{"compound": "Ru3Ta", "space_group": "Pm-3m", "method": "LDA", "V/N [Å3/atom]": 14.0}
{"compound": "SnMo3S8", "space_group": "Pmm2", "system": "(010)-plane biaxial strain: -1.2%", "method": "GFN1-xTB (tight binding)", "remark": "doubtful: it relaxed to a cell whose proportions differ from the given one's by over 8%", "V/N [Å3/atom]": 17.7}
{"compound": "Al5Cu4Au", "space_group": "Cm", "method": "EAM (force field)", "remark": "doubtful: it relaxed to a cell whose proportions differ from the given one's by over 8%", "V/N [Å3/atom]": 15.9}
{"compound": "YPbAsI2", "space_group": "P-6m2", "method": "rVV10", "V/N [Å3/atom]": 44.7}
{"compound": "NaBaNbBiO6", "space_group": "F-43m", "method": "MACE-MPA-0 (machine-learned potential)", "V/N [Å3/atom]": 15.4}
{"compound": "Al2BiLaO6", "space_group": "I-42m", "system": "1.5 GPa", "method": "SevenNet-l3i5+D3(BJ) (machine-learned potential)", "V/N [Å3/atom]": 10.7}
{"compound": "Hf4NiCo3", "space_group": "Im-3m", "method": "PBE", "V/N [Å3/atom]": 15.9}
{"compound": "Ca2TiSnO6", "space_group": "P4/mmm", "method": "rigid-ion Morse (force field)", "V/N [Å3/atom]": 12.2}
{"compound": "GeSiO4", "space_group": "F-43m", "method": "PBEsol", "V/N [Å3/atom]": 18.9}
{"compound": "SnAgNi2", "space_group": "Fm-3m", "system": "+1.5% strain applied along the [111] axis", "method": "PBEsol", "V/N [Å3/atom]": 14.2}
{"compound": "Nb2Hf2C3N", "space_group": "R3m", "method": "PBEsol", "V/N [Å3/atom]": 11.4}
{"compound": "MoCrN2", "space_group": "P-3m1", "system": "8 GPa", "method": "r²SCAN", "remark": "doubtful", "V/N [Å3/atom]": 8.8}
{"compound": "1:2 ordered perovskite Nb2MgBa3O9", "method": "optB86b-vdW", "V/N [Å3/atom]": 13.7, "lab value": "volume = 13.64 Å³/atom (diffraction)"}
{"compound": "rock-salt PbTe", "space_group": "Fm-3m", "method": "rev-vdW-DF2", "V/N [Å3/atom]": 36.0, "lab value": "volume = 33.61 Å³/atom (298 K, diffraction)"}
{"compound": "NiPd2PtSi4", "space_group": "Pm", "method": "PBEsol", "V/N [Å3/atom]": 14.0}
{"compound": "Al3P2As", "space_group": "P3m1", "system": "(0001)-plane biaxial strain: +0.8%", "method": "SCAN", "V/N [Å3/atom]": 21.5}